With B3LYP, we obtain for iron(II) pyroborate (Fe₂B₂O₅) (space group P1̄) (lattice parameters and atomic positions from r2SCAN+U) a calculated direct band gap of 3.49 eV. In experiments on Fe2B2O5 (P-1), the band gap is 3.6 eV (absorption edge from diffuse reflectance).
Calculations on α-lithium ferrophosphate with PBE0 yield a calculated direct band gap of 4.98 eV.
Calculations on 2H-tungsten(IV) selenide (space group P6₃/mmc) with vdW-DF3-opt2 yield a calculated direct band gap of 1.52 eV. In experiments on WSe2 (P63/mmc), the smallest direct gap is 1.73 eV (2H).
With AM05, we obtain for double perovskite barium zinc tungstate a calculated direct band gap of 3.16 eV.
With an optimally tuned hybrid with spin-orbit coupling, we obtain for NaSc(SeO₃)₂ (space group Pnma) (with r2SCAN cell and atomic positions) a calculated direct band gap of 6.57 eV. Experiment gives it an optical gap of 5.5 eV (298 K, UV-vis diffuse reflectance).
With B3LYP, we obtain for chromium tetraphosphide (CrP₄) (space group C2/c) a calculated direct band gap of 1.78 eV.
Calculations on Tl2CdSnSe4 (space group I-42m) with BLYP yield a calculated direct band gap of 1.00 eV. Experiment gives it a band gap of 1.39 eV (optical).
Calculations on BaSnS₂ (space group P2₁/c) with HSEsol yield a calculated direct band gap of 2.36 eV. Experimentally, BaSnS2 (P21/c) has a band gap of 2.4 eV (monoclinic).
With PBE0, we obtain for defect chalcopyrite zinc gallium sulfide (space group I4̄) (with r2SCAN cell and atomic positions) a calculated direct band gap of 4.22 eV.
With AM05, we obtain for barium manganese trioxide (BaMnO₃) (space group P6₃mc) a calculated direct band gap of 1.77 eV.
With r2SCAN0, we obtain for monoclinic zirconium oxide (space group P2₁/c) a calculated direct band gap of 6.47 eV. As measured, it has a smallest direct gap of 5.3 eV (monoclinic, electron energy loss spectroscopy).
Calculations on cobalt(II) tantalate (CoTa₂O₆) (space group P4₂/mnm) with r2SCAN+D4 yield a calculated direct band gap of 1.70 eV. When it is measured, the band gap is 3.22 eV (trirutile, powder, UV-Vis diffuse reflectance).